DFT results

cesium rubidium manganese antimonide CsRb₃Mn₂Sb₄ in Amm2, No. 38
functional: HSE06 hybrid DFT
highest spin moment of any atom: 4.086 μ_B

strontium manganese antimonide SrMnSb₂ in P4/nmm, No. 129
functional: B3PW91
highest spin moment of any atom: 4.255 μ_B
experiment: SrMnSb2 (orthorhombic Pnma): ordered moment = 3.8 μB (for Mn, neutron diffraction)

lithium manganese oxide Li₁₄Mn₂O₉ in P-3, No. 147, (0001)-plane biaxial strain: +1%
functional: AM05
highest spin moment of any atom: 4.124 μ_B

Co₃Ge₂S₂ in R-3m, No. 166
functional: HSE06 hybrid DFT
highest spin moment of any atom: 0.461 μ_B

manganese tin tantalum oxide MnSn₂TaO₈ in Immm, No. 71
functional: r2SCAN-L
highest spin moment of any atom: 3.639 μ_B

magnesium lanthanum chromium oxide MgLa₂CrO₆ in R-3, No. 148
functional: HSE12s
highest spin moment of any atom: 2.000 μ_B

melilite-type Sr₂MnGe₂OS₆, opposite spins on successive (100) layers
functional: EV93
highest spin moment of any atom: 4.276 μ_B

calcium chromium cobalt carbide CaCrCoC₂ in I-4m2, No. 119, spin-parallel state
functional: DFT (PBEsol)
remark: doubtful
highest spin moment of any atom: 0.225 μ_B